Computed values

GePb2O6 (space group C222) was studied in r2SCAN, where its density equals 4.880 g/cm³, its mean distance to the nearest neighbour equals 1.878 Å, its lattice constant a equals 5.881 Å, its lattice constant b equals 10.08 Å, its lattice constant c equals 6.696 Å and its mean distance from the Pb site to its 4 nearest neighbours equals 2.046 Å. Within r2SCAN, Cd2SSe (space group P4/mmm) is found to have a density of 6.440 g/cm³, a mean distance to the nearest neighbour of 2.784 Å, a lattice constant a of 3.944 Å, a lattice constant c of 5.567 Å and a mean distance from the Cd site to its 6 nearest neighbours of 2.787 Å. AuGaPAs (space group Pmm2) was studied in PBEsol, where its density equals 7.183 g/cm³, its mean distance to the nearest neighbour equals 2.370 Å, its lattice constant a equals 3.749 Å, its lattice constant b equals 3.860 Å, its lattice constant c equals 5.953 Å and its mean distance from the Au site to its 4 nearest neighbours equals 2.452 Å. BAlN2 (space group P-4m2) was studied in PBEsol, where its density equals 3.389 g/cm³, its mean distance to the nearest neighbour equals 1.693 Å, its lattice constant a equals 2.796 Å, its lattice constant c equals 4.126 Å and its mean distance from the B site to its 4 nearest neighbours equals 1.643 Å. Within PBEsol, Ba2Bi (space group I4/mmm) is found to have a density of 6.150 g/cm³, a mean distance to the nearest neighbour of 3.586 Å, a lattice constant a of 5.234 Å, a lattice constant c of 19.07 Å and a mean distance from the Ba site to its first shell of neighbours of 3.707 Å. WNbSSe3 (space group P3m1) was studied in PBE+D3(BJ), where its density equals 7.612 g/cm³, its mean distance to the nearest neighbour equals 2.521 Å, its lattice constant a equals 3.320 Å, its lattice constant c equals 12.47 Å and its mean distance from the Nb site to its 6 nearest neighbours equals 2.521 Å. Al3P2As (space group P3m1) was studied in PBEsol, where its density equals 2.836 g/cm³, its mean distance to the nearest neighbour equals 2.382 Å, its lattice constant a equals 3.918 Å, its lattice constant c equals 9.596 Å and its mean distance from the Al site to its 4 nearest neighbours equals 2.399 Å. Within PBE, Hf4Ge3Sn (space group R3m) is found to have a density of 10.21 g/cm³, a mean distance to the nearest neighbour of 2.735 Å, a lattice constant a of 3.849 Å, a lattice constant c of 39.97 Å and a mean distance from the Hf site to its 4 nearest neighbours of 2.744 Å. GeBi2Se2Te2 (space group I-4m2) was studied in PBEsol, where its density equals 7.105 g/cm³, its mean distance to the nearest neighbour equals 2.919 Å, its lattice constant a equals 5.944 Å, its lattice constant c equals 11.96 Å and its mean distance from the Bi site to its 6 nearest neighbours equals 2.986 Å. Within PBEsol, Cd4HgS5 (space group I-4) is found to have a density of 5.421 g/cm³, a mean distance to the nearest neighbour of 2.523 Å, a lattice constant a of 9.225 Å, a lattice constant c of 5.834 Å and a mean distance from the S site to its 4 nearest neighbours of 2.526 Å. Measurements on Cd4HgS5 (phase not stated) find a density of 5.492 g/cm³ (orthorhombic, X-ray density from lattice parameters). ilmenite-type MgSiO3 was studied in PBEsol, where its density equals 3.773 g/cm³, its mean distance to the nearest neighbour equals 1.818 Å, its lattice constant a equals 4.748 Å, its lattice constant c equals 13.58 Å and its mean distance from the Si site to its 6 nearest neighbours equals 1.803 Å. In the lab, MgSiO3 (R-3) shows a density of 3.795 g/cm³ (ilmenite structure, 298 K) and a = 4.728, c = 13.559 Å (ilmenite type). NaF (space group F-43m) was studied in LDA, where its density equals 2.265 g/cm³, its mean distance to the nearest neighbour equals 2.154 Å, its lattice constant a equals 4.975 Å and its shortest distance from Na to another atom equals 2.154 Å. Experimentally, NaF (rock salt, Fm-3m) has a density of 2.804 g/cm³ (X-ray density). Pt3AlPb2I2 (space group Imm2) was studied in rev-vdW-DF2, where its density equals 10.09 g/cm³, its mean distance to the nearest neighbour equals 2.776 Å, its lattice constant a equals 3.981 Å, its lattice constant b equals 4.526 Å, its lattice constant c equals 23.40 Å and its mean distance from the Pt site to its first shell of neighbours equals 2.861 Å. BP (space group P-6m2) was studied in rev-vdW-DF2, where its density equals 2.157 g/cm³, its mean distance to the nearest neighbour equals 1.855 Å, its lattice constant a equals 3.212 Å, its lattice constant c equals 7.200 Å and its mean distance from the P site to its 3 nearest neighbours equals 1.855 Å. Measurements on BP (sphalerite, F-43m) find a density of 2.97 g/cm³ (theoretical (X-ray) density). Within PBEsol, chalcopyrite CuAlS2 (space group I-42d) is found to have a density of 3.552 g/cm³, a mean distance to the nearest neighbour of 2.269 Å, a lattice constant a of 5.258 Å, a lattice constant c of 10.46 Å and a mean distance from the S site to its 4 nearest neighbours of 2.273 Å. In the lab, it shows a density of 3.47 g/cm³ (chalcopyrite) and a = 5.323 Å. Fe2OSe (space group R-3m) was studied in PBEsol (remark: not the ground state), where its density equals 6.975 g/cm³, its mean distance to the nearest neighbour equals 2.216 Å, its lattice constant a equals 3.272 Å, its lattice constant c equals 15.92 Å and its mean distance from the Fe site to its 6 nearest neighbours equals 2.333 Å. Within r2SCAN, Li2PbO2 (space group C2/c) is found to have a density of 5.886 g/cm³, a mean distance to the nearest neighbour of 1.909 Å, a lattice constant a of 7.178 Å, a lattice constant b of 8.848 Å, a lattice constant c of 5.684 Å and a β of the conventional cell of 127.7 °. ZrTiN2 (space group R-3m) was studied in r2SCAN, where its density equals 6.413 g/cm³, its mean distance to the nearest neighbour equals 2.189 Å, its lattice constant a equals 3.133 Å, its lattice constant c equals 15.27 Å and its mean distance from the Ti site to its 6 nearest neighbours equals 2.165 Å. K2WCl6 (space group Fm-3m) was studied in PBEsol, where its density equals 3.519 g/cm³, its mean distance to the nearest neighbour equals 2.589 Å, its lattice constant a equals 9.641 Å and its mean distance from the W site to its 6 nearest neighbours equals 2.355 Å. In experiments on it, a = 9.88 Å (K2PtCl6 type). Within r2SCAN, BaAl2ZrO6 (space group P4/mmm) is found to have a density of 6.008 g/cm³, a mean distance to the nearest neighbour of 1.998 Å, a lattice constant a of 3.744 Å, a lattice constant c of 7.462 Å and a mean distance from the Zr site to its 12 nearest neighbours of 2.519 Å. Within PBEsol, RbCoF3 (space group Pm-3m) is found to have a density of 4.937 g/cm³, a mean distance to the nearest neighbour of 2.207 Å, a lattice constant a of 4.076 Å and a mean distance from the Co site to its 6 nearest neighbours of 2.038 Å. Measurements on it find a density of 4.757 g/cm³ (perovskite (cubic), 295 K, X-ray) and a = 4.127 Å. La2C3 (space group I-43d) (-0.8% biaxial strain parallel to (001)) was studied in PBE, where its density equals 6.139 g/cm³, its mean distance to the nearest neighbour equals 1.871 Å, its shortest distance from La to its first shell of neighbours equals 2.686 Å, its longest distance from La to its first shell of neighbours equals 3.019 Å and its strain normal to the (001) plane equals 0.513 %. In the lab, unstrained La2C3 (I-43d) shows a density of 6.079 g/cm³ (X-ray density). Within PBE, Y3Ga2Al3N8 (space group P3m1) is found to have a density of 4.541 g/cm³, a mean distance to the nearest neighbour of 1.997 Å, a lattice constant a of 3.390 Å, a lattice constant c of 22.01 Å and a mean distance from the Y site to its 4 nearest neighbours of 2.199 Å. BaCaTi2O6 (space group P4mm) was studied in PBE, where its density equals 4.709 g/cm³, its mean distance to the nearest neighbour equals 2.032 Å, its lattice constant a equals 3.902 Å and its mean distance from the Ca site to its 12 nearest neighbours equals 2.808 Å.